Simulation summary

We ran HSE06@PBE on K2HgO2 (space group I4/mmm) (+1% uniaxial strain along [110], other dimensions held) and found that its computed bandgap energy is 3.59 eV.
We ran GGA-PBEsol on InAgO (space group Cmme) and found that its formation energy from the elements is -0.30 eV/atom.
When GaAlN2 (space group F-43m) is calculated with PET-OMAD-S (machine-learned potential), the cell volume per atom is 10.9 A^3/atom.
When ErNbO2 (space group R-3m) is calculated with MACE-MPA-0 (machine-learned potential), the compression modulus is 260 GPa.
When SnSi5 (space group I-4m2) is calculated with GGA-PBEsol, the elastic constant C33 is 133.8 GPa, the elastic constant C44 is 60.68 GPa, the Hill-averaged Poisson ratio is 0.241, the empirically estimated Vickers hardness is 7.709 GPa, the vL (polycrystal) is 6.803 km s⁻¹ and the vt (polycrystal) is 3.972 km s⁻¹.
We ran PET-OMat-S (machine-learned potential) on Zr2FePd3 (space group R-3m) and found that its elastic constant C44 is 46.25 GPa, its Hill-averaged Poisson ratio is 0.327, its vL (polycrystal) is 4.935 km s⁻¹, its vt (polycrystal) is 2.500 km s⁻¹ and its Debye temperature from elastic constants is 325.2 K.
When Ta2NbC2Si (space group I4mm) is calculated with MACE-MPA-0 (machine-learned potential), the compression modulus is 210 GPa.
When Ge3SiC2 (space group P3m1) (at 3 GPa) is calculated with GGA-PBE, the unit-cell edge length a is 3.096 Å, the cell length c is 10.80 Å, the mass density is 4.999 g cm⁻³ and the mean nearest-neighbour distance is 2.019 Å.
We ran LDA on Ge4Si5C3 (space group P3m1) (at 6 GPa) (remark: doubtful) and found that its near-Fermi-level density of states (DOS, window half-width ≈ 0.4 eV) is 0.132 states/eV per atom.
We ran GGA-PBEsol on RuSe2 (space group Pnnm) (on the lattice of FeSe2) and found that its VRH shear modulus G is 97.85 GPa, its polycrystalline Young's modulus (Hill) is 260.9 GPa, its Hill-averaged Poisson ratio is 0.333, its vL (polycrystal) is 6.593 km s⁻¹ and its vt (polycrystal) is 3.296 km s⁻¹.
When θ-CuGa2 (+4.5% biaxial strain in the (001) plane) is calculated with GGA-PBEsol (remark: without LO-TO splitting), the ω_max(Γ) is 238 cm⁻¹.
When HfV (space group P-6m2) is calculated with PET-OMat-S (machine-learned potential), the VRH shear modulus G is 7.89 GPa, the polycrystalline Young's modulus (Hill) is 23.11 GPa, the elastic constant C11 is 114.3 GPa, the elastic constant C12 is 113.2 GPa, the elastic constant C13 is 92.12 GPa and the elastic constant C33 is 182.5 GPa.
When BiSbSeTe2 (space group Imm2) is calculated with GGA-PBE, the near-Fermi-level density of states (DOS, window half-width ≈ 0.2 eV) is 0.647 states/eV per atom.
When SiPbN2F2 (space group Cmmm) (at 2.5 GPa) is calculated with AM05, the cell volume per atom is 11.9 A^3/atom.
We ran LDA on InGaS2 (space group P-6m2) and found that its hole effective mass (harmonic mean over directions) is 0.303 m₀.
When TiCu (space group P4/mmm) is calculated with GGA-PBE, the mass density is 6.297 g cm⁻³, the mean nearest-neighbour distance is 2.672 Å, the unit-cell edge length a is 3.070 Å, the cell length c is 3.117 Å and the smallest separation between any copper atom and another atom is 2.672 Å. As measured, TiCu (P4/mmm) has a = 3.14, c = 2.856 Å (diffraction). As measured, TiCu (amorphous) has a density of 6.25 g/cm³.